DFT results

Q: What does BLYP give for Fe7C3 (Pnma)?
A: The formation energy per atom is 0.16 eV/atom.

Task: estimate the r²SCAN result for Rb2CuVS4 (Fddd).
Answer: energy of cohesion 3.94 eV/atom

Task: estimate the AM05 result for Tm2CdS4 (Fd-3m).
Answer: a 11.044 angstrom
In experiments on Tm2CdS4 (Fd-3m), a = 11.085 Å (experimental value from ICSD).

Task: estimate the QSGW with the vertex result for rock-salt CaTe (Fm-3m) (on the r2SCAN+rVV10 structure).
Answer: calculated band gap Eg 3.11 eV
In experiments on CaTe (Fm-3m), the optical gap is 4.1 eV.

Task: estimate the HSEsol result for chalcopyrite GeP2Zn (I-42d, #122).
Answer: polycrystalline shear modulus G 55.7 GPa, isotropic Young's modulus 138 GPa, isotropic Poisson ratio ν 0.242, single-crystal elastic constant C11 141 GPa, single-crystal elastic constant C12 62.0 GPa and single-crystal elastic constant C13 64.6 GPa

Task: estimate the G₀W₀@r²SCAN, plus r²SCAN's shift by spin-orbit coupling result for α-MoO3 (Pnma) (on the r2SCAN+rVV10 structure).
Answer: calculated band gap Eg 3.64 eV
Experimentally, MoO3 (Pnma) has a band gap of 3.2 eV (orthorhombic alpha-MoO3).

Task: estimate the PBE0 result for intermetallic Zr5Sn3 (P63/mcm, #193).
Answer: a 8.490 angstrom and c 5.766 angstrom
In the lab, it shows a = 8.46, c = 5.78 Å (D8_8 type, single crystal, X-ray diffraction).

Task: estimate the PBEsol result for zinc-blende BeTe.
Answer: electronic part of the relative permittivity (εel) 7.53
When it is measured, the electronic permittivity is 6.9.

Q: What does r²SCAN+rVV10 give for 7M weberite Ca2O7Ta2?
A: The formation energy per atom is -3.36 eV/atom.

Task: estimate the G₀W₀@HSE06 result for cesium thulium cadmium telluride (CsTmCdTe3) (Cmcm, #63) (r2SCAN+rVV10 optimized structure) (remark: 4f levels left out).
Answer: calculated band gap Eg 2.97 eV
As measured, it has a band gap of 2.01 eV (orthorhombic).

Q: What does PBE+D3 give for Hg2O4S (P2/c, #13)?
A: The a is 6.280 angstrom, the cell length b is 4.521 angstrom, the c is 8.607 angstrom and the unit-cell angle β is 92.60 deg.
As measured, Hg2O4S (P2/c) has a = 6.28, b = 4.427, c = 8.367 Å (X-ray diffraction, on the paper's own axes).

Q: What does r²SCAN0 give for natrotantite (Na2O11Ta4)?
A: The calculated minimum direct band gap is 6.34 eV.
Measurements on it find a smallest direct gap of 4.5 eV (powder, UV-vis diffuse reflectance).

Q: What does HSEsol give for yttrium cobalt boride (YCo3B2) (P6/mmm, #191)?
A: The a is 5.023 angstrom and the c is 2.911 angstrom.
As measured, YCo3B2 (P6/mmm) has a = 5.02, c = 3.027 Å (polycrystal, X-ray diffraction).

Q: What does TASK give for Ge2MnNa2Se6 (I4/mcm, #140) (r2SCAN+rVV10 optimized structure)?
A: The calculated minimum direct band gap is 2.12 eV.

Q: What does PBEsol give for tetragonal LaC2 (I4/mmm)?
A: The atomic volume is 16.5 Å³ per atom.
When it is measured, the volume is 16.95 Å³/atom (diffraction).

Q: What does rVV10 give for scheelite O4SrW (I41/a, #88)?
A: The calculated minimum direct band gap is 4.28 eV.